Computed values

In the lab, TiSi (Pnma) shows a band gap of 0 eV (metallic, no gap). TiSi (P63/mmc) was studied in DFT-PBEsol, where its theoretical bandgap energy equals 0.00 eV.
Within HISS, BaSrAsI (R3m) (on the lattice of BaSrSbI) is found to have a theoretical bandgap energy of 2.42 eV.
When SrSiN2 (P21/c) is measured, the band gap is 4.2 eV (powder, diffuse reflectance). SrSiN2 (I-42d) was studied in DFT (LDA), where its theoretical bandgap energy equals 3.32 eV.
Within hybrid DFT (HSE06), GaHg$_2$CuSe$_4$ (I$\bar{4}$, No. 82) is found to have a theoretical bandgap energy of 0.47 eV.
Experimentally, Zn2SiO4 (willemite, R-3) has a band gap of 5.4 eV. Within hybrid DFT (HSE06), Zn$_2$SiO$_4$ (Cmmm, No. 65) is found to have a theoretical bandgap energy of 3.78 eV.
Al$_5$P$_4$Sb (I$\bar{4}$, No. 82) was studied in hybrid DFT (HSE06), where its theoretical bandgap energy equals 2.06 eV.
As measured, SnZnAs2 (I-42d) has a band gap of 0.7 eV. Within HSE12s, SnZnAs$_2$ (R3m, No. 160) is found to have a theoretical bandgap energy of 0.00 eV.
In experiments on unstrained HgSe (F-43m), the band gap is 0.0 eV (zero-gap material). Within DFT-PBEsol, cinnabar-type HgSe (in the CdSe lattice) is found to have a theoretical bandgap energy of 0.53 eV.
Within HSE06+D3(BJ), Ga$_3$TeSe$_2$ (Cm, No. 8) (+1% biaxial strain parallel to (001)) is found to have a theoretical bandgap energy of 1.35 eV.
CsAgTe (P63/mmc) was studied in r2SCANh, where its theoretical bandgap energy equals 1.41 eV.
Within DFT-PBEsol, AuNi$_4$Sc (F$\bar{4}$3m, No. 216) (+1.2% [111] uniaxial strain) is found to have a theoretical bandgap energy of 0.00 eV.
CuRuAl$_2$ (Fm$\bar{3}$m, No. 225) was studied in r2SCAN+rVV10, where its theoretical bandgap energy equals 0.00 eV.